| Crystal | Symmetry | Case | Functional | Remark | Result | experimental value |
|---|---|---|---|---|---|---|
| MgS4TeZn4 | R3m, No. 160 | - | DFT-LDA | doubtful: the gap is so narrow that the bands may be inverted | hole mass (harmonic mean over directions) 0.263 m_e | - |
| 1T-titanium disulphide | P-3m1, No. 164 | [11-20], [1-100] shear strain component = +3.38% | rVV10 | - | lowest optical phonon at the zone centre (negative if imaginary) 104.2 cm⁻¹ | - |
| strontiofluorite (strontium difluoride) | - | [001], [110] shear strain component = +3% | HSE06+BSE | - | binding energy of the lowest direct exciton 1.284 eV; energy of the lowest bright exciton 7.816 eV; refractive index at 589 nm with excitons 1.562 | unstrained SrF2 (Fm-3m): refractive index = 1.4371 (at 632.8 nm) |
| CuSr2Zn | R3m, No. 160 | uniaxial strain ∥ [11-20]: +3.6% | PET-MAD-S 1.6 (machine-learned potential) | - | lowest optical phonon at the zone centre (negative if imaginary) 70.33 cm⁻¹ | - |
| GaNbO6Sr2 | I4/m, No. 87 | - | EV93 | doubtful | hole mass (harmonic mean over directions) 1.530 m_e | - |
| AuV2 | C2/m, No. 12 | uniaxial strain ∥ [001]: -2.4% | hybrid DFT (HSE06) | - | volume 14.4 Å³/atom | - |
| YNiGa | P-6m2 | - | DFT (PBEsol) | - | lowest optical phonon at the zone centre (negative if imaginary) 140.6 cm⁻¹ | - |
| Cd2CsKP2 | P-3m1, No. 164 | - | DFT (PBEsol) | - | electron effective mass 0.05 m_e | - |
| wurtzite beryllium monosulfide | P6_3mc, No. 186 | at p = 3 GPa | HSEsol | without LO-TO splitting | highest zone-center phonon 646 cm-1 | - |
| CuGaTa4 | I422, No. 97 | - | DFT-LDA | - | volume 15.6 Å³/atom | - |
| CScTeY | P-3m1, No. 164 | lattice fixed to that of YScCSe | hybrid DFT (HSE06) | - | calculated band gap 0.00 eV | - |
| AgAuCa6In4 | I4/mmm, No. 139 | - | DFT (PBEsol) | - | volume 26.0 Å³/atom | - |
| ZrSiC2 | P3m1 | at 10 GPa | PET-OMat-S+D3(BJ) (machine-learned potential) | - | volume 12.5 Å³/atom | - |
| AlBiHf | P4/nmm, No. 129 | lattice fixed to that of MgHfBi | hybrid DFT (HSE06) | - | lowest optical phonon at the zone centre (negative if imaginary) 55.99 cm⁻¹ | - |
| MoS2Se2V | P-6m2, No. 187 | - | HISS | - | largest spin moment on one atom 1.203 μB | - |
| Hg2SSe4TeZn4 | C2, No. 5 | - | DD-r²SCANH | - | calculated smallest direct gap 1.443 eV | - |
| BaMoBiO6 | P312 | - | DFT (PBEsol) | - | bulk modulus 74 GPa | - |
| BaMg3O4 | Cmmm, No. 65 | - | MACE-MPA-0 (machine-learned potential) | - | lowest optical phonon at the zone centre (negative if imaginary) -159.8 cm⁻¹ | - |
| NiAs-type magnesium monosulfide | - | - | WC | - | volume 17.9 Å³/atom | MgS (Fm-3m): volume = 17.61 Å³/atom (diffraction) |
| AsTeS | C2/m | - | DFT (PBEsol) | - | density 4.700 g/cm³; mean distance to the nearest neighbour 2.411 Å; lattice constant b 3.909 Å; lattice constant c 5.920 Å; β of the conventional cell 110.9 °; mean distance from the As site to its 6 nearest neighbours 2.792 Å | - |
| Cd3Mg3Se5Te | P3m1, No. 156 | - | DFT (PBEsol) | - | lowest optical phonon at the zone centre (negative if imaginary) 21.50 cm⁻¹ | - |
| Ta2C (ditantalum carbide) | R-3m, No. 166 | lattice fixed to that of Zr2C | DFT (PBEsol) | - | density of states within about 0.2 eV of the Fermi level 0.602 states/eV per atom; mean Fermi velocity 2.738 10⁵ m/s; Drude plasma energy (mean over directions) 2.442 eV; Drude plasma energy (in the basal plane) 2.312 eV; resistivity times mean free path, ρλ (mean over directions) 24.59 10⁻¹⁶ Ω m²; resistivity times mean free path, ρλ (in the basal plane) 29.91 10⁻¹⁶ Ω m² | - |
| zinc-blende ZnS | F-43m | -2% uniaxial strain along [001] | r²SCAN+D4 | - | calculated band gap 2.71 eV | unstrained ZnS (zincblende, F-43m): band gap = 3.66 eV (300 K, direct) |
| ordered MgS0.2Se0.8 | R3m, No. 160 | - | optB88-vdW | - | calculated smallest direct gap 2.611 eV | - |